Simulation summary

Compound	Symmetry	Case	Method	Remark	Volume [Å³/atom]	lab value
MgHgPbSnTe4	P2/m, no. 10	-	PBEsol	-	29.5	-
In3Al2Sb2As3	Imm2	+3% biaxial strain in the (010) plane	PBEsol	-	29.6	-
RbGeCl3	R-3	-	HSE06	doubtful: two programs disagree under PBEsol	39.3	RbGeCl3 (P21/m): volume 30.86 Å³/atom (diffraction)
ZnTa2O6	C2	-1.2% biaxial strain in the (001) plane	PBEsol	-	12.2	unstrained ZnTa2O6 (Pbcn): volume 11.32 Å³/atom (diffraction)
Al4BN4As	R3m, no. 160	-	rev-vdW-DF2	-	11.8	-
TaNbC2	P-3m1	at 8 GPa	PBEsol	-	12.5	-
Sr2ScAuO6	Fm-3m, no. 225	6 GPa	PBEsol	-	12.3	-
γ-lanthanum	-	2 GPa	TM	-	34.3	La (Fm-3m) at ambient pressure: volume 37.13 Å³/atom (diffraction)
Au5Ni4	C2/m, no. 12	(010)-layered antiferromagnetic order	PBEsol	-	14.1	-
ScCr2AlO6	R3, no. 146	-	r²SCAN	-	9.9	-
C50H60N4S2	P-1, no. 2	4 GPa	LDA	-	7.1	C50H60N4S2 (P-1) at ambient pressure: volume 9.71 Å³/atom (293 K, diffraction)
Pb3CdSeTe3	Cm	+2% biaxial strain in the (001) plane	PET-OMat-S (machine-learned potential)	-	33.6	-
TiPt7	Fm-3m	-	PET-OMat-S (machine-learned potential)	-	15.5	-
Sr3MnN3	P63/m, no. 176	ferromagnetic order	PBEsol	-	18.6	-
Cd2HfZrN4	Cmmm	-	PET-OMAD-S (machine-learned potential)	-	12.2	-
bromine	C2/m, no. 12	4 GPa	r²SCAN+D3(BJ)	-	27.0	Br (Cmce) at ambient pressure: volume 32.57 Å³/atom (123 K, diffraction)
C14H12N2Se4	P-1, no. 2	2 GPa	r²SCAN+D3(BJ)	-	10.6	-
Ga2AsTe	P63/mmc, no. 194	-	r²SCAN	-	21.8	-
Ge6TeSe3S2	P1, no. 1	-1% (001) biaxial strain	PBEsol	-	21.6	-
SbAlI6	C2/m, no. 12	-	HSE06+D3	-	46.2	volume 43.04 Å³/atom (diffraction)
WCo3Al2	P4/mmm, no. 123	-	PBEsol	-	11.7	-
V2Mn3CoGa2	R3m, no. 160	-	PBEsol	-	11.6	-
Co2Pt7	P-31m, no. 162	-	r²SCAN+rVV10	-	14.4	-
Sn3HgS4	P-43m, no. 215	-	HSE06	-	32.1	-